Simulation summary

| Crystal | Symmetry | Theory | Remark | Atomic volume [Å^3/atom] | observed |
|---|---|---|---|---|---|
| Zr2Co2Au | P4/mbm | EAM (force field) | doubtful: it relaxed to a cell whose proportions differ from the given one's by over 8% | 17.1 | - |
| Ta5W3 | R32 | PET-MAD-S 1.6 (machine-learned potential) | - | 17.5 | - |
| AgCu3 | P4/nmm | EAM (force field) | - | 13.2 | - |
| PtSe | P42/m | DFT-r2SCAN | - | 19.9 | - |
| L12 Ni3Ge | - | MACE-MPA-0 (machine-learned potential) | - | 11.4 | - |
| SrPt2In2 | C2/m | DFT-r2SCAN | - | 23.9 | - |
| ZrTiO4 | Pmma | MACE-MPA-0 (machine-learned potential) | - | 12.1 | - |
| Ta2Mo2CN | P-3m1 | MACE-MPA-0 (machine-learned potential) | - | 13.1 | - |
| RbUAuSe3 | Cmcm | DFT-PBEsol | - | 27.3 | - |
| SrRu2Ga5 | C2/m | r²SCAN+D3(BJ)-ATM | - | 18.3 | - |
| CoNiAs | Pnma | MACE-MPA-0 (machine-learned potential) | - | 12.3 | - |
| MgBeSn2P4 | I-4 | DFT-HSE06 | - | 22.1 | - |
| MgSc2Hf | R-3m | PET-OMat-S (machine-learned potential) | - | 23.6 | - |
| TiPtAu7 | Imm2 | DFT-PBEsol | - | 16.6 | - |
| Fr2SbAs2 | C2/m | DFT-r2SCAN | - | 45.6 | - |
| SrAg4Zn | P-6m2 | DFT-r2SCAN | - | 21.1 | - |
| Ti8In | I4/mmm | MACE-MPA-0 (machine-learned potential) | - | 17.8 | - |
| Ta4Nb3W3 | Amm2 | PET-MAD-S 1.6 (machine-learned potential) | - | 17.4 | - |
| Mo2Ru3Ni | P3m1 | DFT-r2SCAN | - | 13.8 | - |
| CsYHgSe3 | Cmcm | PET-OMat-S+D3(BJ) (machine-learned potential) | - | 30.8 | volume 30.65 Å³/atom (153 K, diffraction) |
| ordered GaTe0.375Se0.625 | Cm | r²SCAN+rVV10 | - | 26.7 | - |
| V12Ge3As | Fm-3 | DFT-PBEsol | - | 13.1 | - |
| CaAuAgIn | F-43m | DFT-PBEsol | - | 20.6 | - |
| PbMgAsO4F | C2/c | DFT-HSE06 | - | 13.4 | - |